DFT (LDA) run on gamma'-molybdenum monocarbide (space group P6_3/mmc, #194) finished: density of states within about 0.2 eV of the Fermi level = 0.328 states/eV per atom
DFT (PBEsol) run on ZnSiN2 (space group P3m1) finished: bulk modulus = 182 GPa
DFT (PBE) run on Ti7C2N5 (space group C2/m, #12), C2/m ordered phase, 43% dissimilar pairs finished: volume = 10 Å³/atom
DFT (PBEsol) run on CsCl-type YZn, biaxial ε_∥ = +2%, (111) plane finished: lowest optical phonon at the zone centre (negative if imaginary) = 132.6 cm⁻¹
DFT (PBEsol) run on hcp zinc metal finished: density = 7.802 g/cm³, mean distance to the nearest neighbour = 2.678 Å; vs measured: density = 7.1 g/cm³ (hcp, 298 K)
B3LYP run on cubic lead(II) titanate (space group Pm-3m, #221) finished: theoretical band gap = 3.1 eV
DFT (PBEsol) run on FeRu (space group Pm-3m) finished: density of states within about 0.4 eV of the Fermi level = 0.949 states/eV per atom, largest spin moment on one atom = 2.445 μB
DFT (PBE) run on In5GaTe4Se2, two-dimensional crystal, both in-plane lattice constants changed by +2% finished: theoretical smallest direct gap = 1.376 eV
DFT (LDA) run on CaZnO2 (space group P3m1, #156) finished: lowest optical phonon at the zone centre (negative if imaginary) = 103.7 cm⁻¹
rigid-ion Morse (force field) run on Li2SiO3 (space group Cmc21), -2.4% biaxial strain in the (001) plane finished: volume = 10 Å³/atom; vs measured: unstrained Li2SiO3 (Cmc21): volume = 9.83 Å³/atom (298 K, diffraction)
DFT (PBE) run on HfSiC2 (space group R3m) finished: formation energy = -0.1 eV/atom
HSE06@PBE run on MgCdZn2Se4 (space group Pm, #6), biaxial ε_∥ = +1.6%, (001) plane finished: theoretical smallest direct gap = 1.890 eV